Computed values

When defect chalcopyrite In2HgTe4 is calculated with PBE0, the calculated band gap is 1.90 eV. Experiment gives it a band gap of 0.86 eV.